GGA-PBEsol predicts that purple plague (AuAl2) (Fm-3m, cubic) has a softest optical mode frequency at q = 0 (negative if unstable) of 229.2 cm⁻¹.
MACE-MPA-0 (machine-learned potential) gives LaPd2Al3 (P6/mmm) a modulus of rigidity (Hill average) of 46.92 GPa, a VRH Young's modulus of 120.2 GPa, an elastic modulus C11 of 140.3 GPa, an elastic modulus C12 of 56.87 GPa, an elastic modulus C13 of 66.92 GPa and an elastic modulus C33 of 167.8 GPa.
PBE+U predicts that SnZnO2 (R-3m, rhombohedral) (12 GPa) has a mean density of states in a window of roughly ±0.2 eV centred on EF of 0.128 states/eV per atom.
GGA-PBE predicts that wurtzite InSb (remark: without LO-TO splitting) has a highest-frequency Γ mode without LO–TO splitting of 166 cm⁻¹. When InSb (zinc blende, F-43m) is measured, the highest zone-centre phonon is 180 cm⁻¹ (Raman spectroscopy).